Computed values

Al3 Mg1 Sb3 Te3 Zn2 [P2$_1$] by r2SCANh → theoretical E$_g$^dir 2.41 eV, calculated density 4.58 g/cm³, formation energy with respect to competing phases 28 meV/atom
BaS2 [P63/mmc] by HSE06+D3 → theoretical E$_g$^dir 3.16 eV, calculated density 3.42 g/cm³, formation energy with respect to competing phases 205 meV/atom [experimental value: BaS2 (YbS2 type, C2/c): density 3.84 g/cm³ (single crystal, X-ray density, X-ray diffraction)]
Mo2 O11 Ta2 [P$\bar{1}$] by HSEsol → theoretical E$_g$^dir 3.10 eV, theoretical fundamental gap including spin–orbit effects 3.07 eV, calculated density 5.98 g/cm³, formation energy with respect to competing phases 14 meV/atom
InGa2Al2Sb5 [C2] by HSEsol → theoretical E$_g$^dir 1.37 eV, calculated density 5.18 g/cm³, formation energy with respect to competing phases 5 meV/atom
Pt15Sn14S18 [R3] by HSE06 hybrid DFT → theoretical E$_g$^dir 0.57 eV
Hf1 Mg1 N4 V2 [P$\bar{3}$m1] by HSE06 hybrid DFT → theoretical E$_g$^dir 0.36 eV
SrSnSe2 [R-3m] by HSE06 hybrid DFT → theoretical E$_g$^dir 1.61 eV, theoretical fundamental gap including spin–orbit effects 1.55 eV
Al1 La1 O3 [Imma] by HSE06 hybrid DFT → theoretical E$_g$^dir 5.20 eV [experimental value: Al1 La1 O3 (R-3c): band gap 5.6 eV (single crystal, optical measurement)]